Ca5Al2Bi6 in Pbam, #55 by DFT (r2SCAN) -> mean atomic volume 31.0 A^3/atom
LiRu2O6 in P42/mnm, (100) surface by DFT (r2SCAN) -> work function φ 6.89 eV
Sc10Tl3Sb3 in P-62m by r2SCAN+rVV10 -> bulk modulus 79 GPa
ScHf3Zr2 in P-62m, #189 by DFT (r2SCAN) -> formation energy from the elements 0.00 eV atom⁻¹
DyHg2Sn in P4/mmm by DFT (r2SCAN) -> formation energy from the elements -0.46 eV atom⁻¹
Zr36Be in P-3m1, #164, nonmagnetic calculation by DFT (r2SCAN) -> D_calc 6.36 g/cm³, atomisation energy per atom 5.59 eV atom⁻¹, DOS(E_F) 0.86 per eV per atom
Bf-titanium monoboride, nonmagnetic calculation by DFT (r2SCAN) -> mean atomic volume 10.6 A^3/atom [measured: TiB (Pnma): volume 10.67 Å³/atom (diffraction)]
Sn3As4 in P-43m, #215 by r2SCAN+rVV10 -> magnetic moment 0.00 μB per atom
GaSBr7 in Pc, #7 by DFT (r2SCAN) -> mean atomic volume 34.8 A^3/atom
Fe2Co2Ga in R-3m by DFT (r2SCAN) -> elastic shear modulus 93 GPa, elastic modulus 237 GPa
BaNbS3 in P6_3/mmc, #194, (10-10) facet by DFT (PBEsol) -> surface energy 0.29 J/m^2
In2Ti2O7 in Fd-3m, #227 by DFT (r2SCAN) -> formation energy from the elements -2.54 eV atom⁻¹
GeCl2F2 in C2/c, #15 by r2SCAN+rVV10 -> bulk modulus 8 GPa
HfVW in Imma, #74, (011) facet by DFT (r2SCAN) -> surface energy 2.85 J/m^2
C15 HfFe2 in Fd-3m, #227 by DFT (r2SCAN) -> bulk modulus 154 GPa
PbBiNi2O6 in R3 by DFT (r2SCAN) -> formation energy from the elements -1.08 eV atom⁻¹